First-principles data

Sr6ZnIn (space group Cmmm) | r2SCAN | V/N 43.5 Å³/atom
GdNi3In6 (space group Pmmn) | PBE+U | largest single-site spin moment (m_max) 6.940 Bohr magnetons
rhombohedral CsRhSe2 (space group R-3m) | DD-r2SCANH | calculated band gap Eg 1.55 eV
monoclinic AsFCl2 (space group Cm) | rev-vdW-DF2 | E_f -1.24 eV per atom
orthorhombic Mg2AgAuS4 (space group Cmmm) | MACE-MPA-0 (machine-learned potential) | compression modulus 59 GPa
monoclinic Sr2CaCoS6 (space group P21/c), on the lattice of Sr2CaIrS6 | PBEsol | aggregate compressional wave velocity VP 4.503 km s⁻¹ | polycrystalline shear wave velocity 2.324 km s⁻¹ | elastic Debye temperature θD 277.4 K
cubic NaBaHgSb (space group F-43m) | HSE06 | calculated minimum direct energy gap 1.343 eV | isotropic shear modulus μ (Hill approximation) 10.70 GPa | E_Hill 28.27 GPa | second-order elastic constant C11 47.46 GPa | second-order elastic constant C12 15.59 GPa | second-order elastic constant C44 8.16 GPa
triclinic SbF4 (space group P1) | rev-vdW-DF2 | harmonic mean of the directional hole effective masses 1.454 m_0
trigonal YLuLa2O6 (space group P-3m1) | MACE-MPA-0 (machine-learned potential) | V/N 17.1 Å³/atom
tetragonal Cs2CrF4 (space group I4/mmm) | LDA (remark: not the ground state) | net magnetic moment μ 0.00 μB per atom
orthorhombic FeCo2Zn3 (space group Cmmm) | PBEsol | V/N 11.8 Å³/atom
tetragonal Cu8Ga (space group I4/mmm) | r2SCAN+SOC | E_f -0.04 eV per atom
Y2Pt4ZnPb3 (space group P-4m2) | LDA | V/N 20.6 Å³/atom
orthorhombic BaYNaSe3 (space group Cmcm) | PBEsol | calculated band gap Eg 1.36 eV
cubic ThRhSb (space group F-43m) | HSE06 | calculated minimum direct energy gap 1.706 eV | harmonic mean of the directional hole effective masses 0.241 m_0
K2O (space group Pnma) | PBEsol | aggregate compressional wave velocity VP 4.045 km s⁻¹ | polycrystalline shear wave velocity 2.203 km s⁻¹ | elastic Debye temperature θD 270.5 K
hexagonal Ti4SnC2Se (space group P-6m2) | PET-MAD-S 1.6 (machine-learned potential) | E_f -1.03 eV per atom
tetragonal MnPd2PtNi4 (space group P4/mmm) | LDA | V/N 12.0 Å³/atom
rhombohedral VSb3S8 (space group R-3m) | r2SCAN+D3(BJ) | ρ 4.175 g/cm^3 | average nearest-neighbor distance ⟨dNN⟩ 2.489 Å | lattice parameter a 7.257 Å | c lattice constant 17.60 Å | mean distance between the sulfur site and the 3 closest atoms 2.540 Å
orthorhombic HfPb (space group Cmcm) | MS-PBEl | mean density of states in a window of roughly ±0.4 eV centred on EF 0.503 states/eV per atom
4H-germanium, +2% uniaxial strain along [0001] | LAK | V/N 24.7 Å³/atom [experiment: unstrained Ge (Fd-3m): volume 22.64 Å³/atom (298 K, diffraction)]
tetragonal Ni8CuRhAl10 (space group I4/mmm) | r2SCAN | V/N 12.0 Å³/atom
orthorhombic lead metasilicate (PbSiO3) (space group Pmmn) | SCAN (remark: doubtful: it includes the strain energy of another functional's geometry) | E_f -2.00 eV per atom [experiment: PbSiO3 (phase not stated): formation enthalpy -1145.7 kJ/mol (298 K)]
trigonal NbSeS (space group P3m1) | GFN1-xTB (tight binding) | V/N 16.1 Å³/atom